DFT results

Calculations on Ni substituting for Mn (site 1 of 2) in YScMn2CSi2 in Cm (1 in 8) with PBEsol+DMFT yield a maximum PM-phase persistent d-shell moment of 1.008 Bohr magnetons and a largest instantaneous d-shell magnetic moment of 2.175 Bohr magnetons. With DFT-PBEsol, we obtain for Ga substituting for Sn (11-fold site) in LaRhSn5 in P4/mmm, no. 123 (1 of 20 replaced) an energy of substitution of -0.11 eV. Calculations on a (110)-oriented surface of Ag2CuIn4 in C2/m, no. 12 (film 4.1 angstroms in thickness) with DFT-HSE06 yield a workfunction of 4.01 eV. With PBEsol+D3, we obtain for clinopyroxene GeMgO3 a calculated max. energy gap near EF of 2.667 eV and a calculated gap between the highest occupied and lowest unoccupied levels of 2.667 eV. Measurements on GeMgO3 (Pbca) find an optical gap of 5.68 eV (polycrystal, 295 K, diffuse reflectance). Calculations on As2CaP4Sr in P1, no. 1 with PET-OMAD-S (machine-learned potential) yield a bulk modulus B0 of 48 GPa. With PET-OMat-S (machine-learned potential), we obtain for Al5Co3Ni4Ti2 in P4mm, no. 99 a C44 of 98.21 GPa and a Poisson's ratio νH in the Hill approximation of 0.329. Calculations on S substituting for B in AlB2-type B2Nb (1 of 16 replaced) with DFT-PBEsol yield a DOS near EF (about ±0.4 eV) of 0.403 states/eV per atom. Calculations on Bi3O12SbW2 in Cm, no. 8 with DFT-PBEsol (remark: doubtful: the cell and its end members may not have kept one structure) yield a mixing enthalpy with respect to C2/m Bi2WO6 and C2/m Sb2WO6 of -0.965 meV/atom. Calculations on a (111)-oriented surface of Ga2OTi6 in Fm-3m, no. 225 (film 4.6 angstroms in thickness) with DFT-HSE06 yield a calculated energy gap of 0.00 eV. Calculations on Zn substituting for Al (12-fold site) in Y2PdCuAl4 in Amm2 (1 in 16) with DFT-HSE06 yield an energy of substitution of 0.44 eV. With DFT-r2SCAN, we obtain for NiPtSi2 in Pmn2_1, no. 31 a DOS near EF (about ±0.4 eV) of 0.269 states/eV per atom, a polycrystalline shear modulus in the Voigt-Reuss-Hill approximation of 83.50 GPa, a Hill Young's modulus EH of 217.4 GPa, a mixing enthalpy with respect to Pnma NiSi and Pnma PtSi of 13.83 meV/atom, a Poisson's ratio νH in the Hill approximation of 0.302 and a polycrystalline longitudinal sound velocity of 5.572 km s⁻¹. Calculations on C substituting for N in Hf3Zr6N in Cmc21 (1 in 4) with DFT-HSE06 (remark: doubtful: it includes the strain energy of another functional's geometry) yield an energy of substitution of 2.12 eV.